| Compound | Symmetry | Case | Functional | Remark | Result | measured |
|---|---|---|---|---|---|---|
| SnSe | Cmcm | -1% uniaxial strain along [100] | optB88-vdW | - | directionally averaged hole effective mass (harmonic mean) 0.117 m₀ | unstrained SnSe (Pnma): hole mass = 0.35 m_e (photoemission) |
| MgCdAsCl | P3m1 | - | HSE06 | - | calculated lowest direct bandgap 0.355 eV | - |
| omega-Ti | - | +1% uniaxial strain along [11-20], other dimensions held | GFN1-xTB (tight binding) | without LO-TO splitting | ω_max(Γ) 275 1/cm | - |
| ordered Mg0.5Zn0.5O | Cm | - | HSE06@PBE | - | calculated lowest direct bandgap 3.643 eV | Mg0.5Zn0.5O (alloy, P63mc): band gap = 4.5 eV (film) |